compound	symmetry	case	functional	remark	result	experiment
tin	Fm-3m, No. 225	-	SevenNet-0 (machine-learned potential)	-	bulk modulus 48 GPa	Sn (I41/amd): bulk modulus 52.9 GPa
CaTe3	P4/mmm, No. 123	-	DFT (PBEsol)	-	computed band gap 0.0 eV	-
VSn3S7Se	P3m1, No. 156	(0001) plane strained biaxially by +2%	rev-vdW-DF2	-	volume 23 Å³ per atom	-
TiWO5	Pm, No. 6	-	DFT (r2SCAN)	-	mean distance from the Ti site to its 6 nearest neighbours 2.001 Å	-
ordered Sn0.6Ge0.3Si0.1	R3m, No. 160	(0001) plane strained biaxially by -0.8%	DFT (PBE)	-	strain normal to the (0001) plane 0.459 %	-
Hf4AlN3	P6_3/mmc, No. 194	-	PET-OMAD-S (machine-learned potential)	-	volume 13 Å³ per atom	-
ordered BaHf0.5Zr0.5O3	P4/mmm, No. 123	-	SevenNet-0 (machine-learned potential)	-	formation energy -3.3 eV per atom	-
columbite-type tin dioxide	-	under an applied pressure of 6 GPa	DFT (r2SCAN)	-	computed band gap 2.4 eV	SnO2 (Pbcn): band gap 3.74 eV (film, optical transmission)
ZnIn2SiO6	R-3, No. 148	(0001) plane strained biaxially by +2%	DFT (PBE)	-	energy relative to the unstrained cell 9.811 meV/atom; mean in-plane stress, positive in tension 7.387 GPa	-
LaYTe6	Amm2	-	DFT (PBEsol)	-	computed band gap 0.0 eV	-
Li6CSe	P-6m2, No. 187	-	DFT (r2SCAN)	-	lattice constant a 4.056 Å; lattice constant c 7.362 Å; density 2.099 g/cm³; mean distance to the nearest neighbour 2.171 Å; shortest distance from C to its first shell of neighbours 2.058 Å; longest distance from C to its first shell of neighbours 2.058 Å	-
ScAlN2	R-3m	-	optB88-vdW	-	mean electron effective mass 0.39 electron masses	-
Sn2SiC	R3m, No. 160	under an applied pressure of 4 GPa	r2SCAN+rVV10	-	change in volume -4.987 %	-
KBiO3	Pm-3m	on the lattice of KNbO3	DFT (PBE)	-	mean distance to the nearest neighbour 2.180 Å; mean distance from the Bi site to its 6 nearest neighbours 2.013 Å	-
Pt5HgP	P4/mmm, No. 123	-	DFT (PBE)	-	lattice constant a 3.970 Å; lattice constant c 7.241 Å; density 17.56 g/cm³; mean distance to the nearest neighbour 2.548 Å; shortest distance from Pt to its first shell of neighbours 2.445 Å; longest distance from Pt to its first shell of neighbours 2.958 Å	-
Pt3Cu	Pmmm, No. 47	+2.4% strain applied along the [001] axis	DFT (PBE)	-	lattice constant a 2.756 Å; lattice constant b 3.843 Å; lattice constant c 5.615 Å; density 18.12 g/cm³; mean distance to the nearest neighbour 2.729 Å; shortest distance from Pt to its first shell of neighbours 2.717 Å	-
TiSiC2	P3m1, No. 156	-	MACE-MPA-0+D3(BJ) (machine-learned potential)	-	volume 12 Å³ per atom	-
ordered Hf0.5Ti0.5WO4	Cmmm, No. 65	+1% strain along the [001] axis, no transverse cell relaxation	DFT (r2SCAN)	-	density of states within about 0.4 eV of the Fermi level 0.381 states/eV per atom; energy relative to the unstrained cell 1.456 meV/atom; uniaxial stress, positive in tension 4.533 GPa	-
Ge2SiC	P-6m2	-	DFT (LDA)	without LO-TO splitting	highest zone-center phonon frequency 505 cm⁻¹	-
CoNiGeSi	P2_1, No. 4	(001) plane strained biaxially by +1%	DFT (PBE)	-	volume 12 Å³ per atom	-
silicon carbide	P6_3/mmc, No. 194	-	DFT (LDA)	-	computed band gap 0.8 eV	SiC (4H polytype, P63mc): band gap 3.26 eV
Sr2RuO2S2	Imm2, No. 44	+2% biaxial strain in (001), no Poisson relaxation	DFT (PBEsol)	-	energy relative to the unstrained cell 10.07 meV/atom; mean in-plane stress, positive in tension 4.435 GPa	-
Ta4MoS8	P-3m1, No. 164	+2.25% strain applied along the [0001] axis	PBE+D3(BJ)	-	mean transverse strain -0.089 %	-
Lu2Si3N4O3	P-42_1m, No. 113	-	DFT (PBE)	-	volume 12 Å³ per atom	-